First-principles data

## tetragonal Cu9EuSi4 (space group #140)
PBE+U results
mean atomic volume: 13.8 Å^3/atom

## orthorhombic BiCd3Sb (space group #67)
PBE results
mean atomic volume: 33.4 Å^3/atom

## tetragonal HfBaO2S (space group #123)
AM05 results
mean atomic volume: 17.7 Å^3/atom

## hcp Al (space group P63/mmc), started as hcp
PET-MAD-S 1.6 (machine-learned potential) results
mean atomic volume: 16.0 Å^3/atom
experimental value: Al (Fm-3m): volume = 16.41 Å³/atom (diffraction)

## GaAs (space group P63/mmc), at 8 GPa
PBE results
mean atomic volume: 18.4 Å^3/atom
experimental value: GaAs (F-43m) at ambient pressure: volume = 22.59 Å³/atom (diffraction)

## tetragonal Ag2LiCsCl6 (space group #119), pressure: 1.5 GPa
r2SCAN+rVV10 results
mean atomic volume: 24.9 Å^3/atom

## 2H-Ag, -1.2% (0001) biaxial strain
PBE results
mean atomic volume: 17.6 Å^3/atom
experimental value: unstrained Ag (P63/mmc): volume = 17.81 Å³/atom (diffraction)

## cubic MnNaH3 (space group #221)
SevenNet-0 (machine-learned potential) results
remark: not the ground state
mean atomic volume: 9.1 Å^3/atom

## alpha-Zr (space group #194), +3% (10-10) biaxial strain
MACE-MPA-0 (machine-learned potential) results
mean atomic volume: 24.2 Å^3/atom
experimental value: unstrained Zr (P63/mmc): volume = 23.28 Å³/atom (diffraction)

## trigonal MoWS3Se (space group #156), -3% (0001) biaxial strain
SevenNet-l3i5+D3(BJ) (machine-learned potential) results
mean atomic volume: 17.2 Å^3/atom

## MgNi4O6 (space group Cmcm)
PBE+U results
mean atomic volume: 9.5 Å^3/atom

## monoclinic SnGe3S2Se2 (space group #6), +1.6% (001) biaxial strain
optB88-vdW results
mean atomic volume: 25.4 Å^3/atom

## MoNiP (space group P-62m)
PBEsol results
mean atomic volume: 12.0 Å^3/atom
experimental value: volume = 12.24 Å³/atom (diffraction)

## Ti2Nb3CN4 (space group Immm)
PBEsol results
mean atomic volume: 10.1 Å^3/atom

## orthorhombic CuPbBaO3 (space group #44), pressure: 2.5 GPa
PBE results
mean atomic volume: 16.6 Å^3/atom

## Ga3P2As (space group P-4m2)
PET-OMAD-S (machine-learned potential) results
mean atomic volume: 20.9 Å^3/atom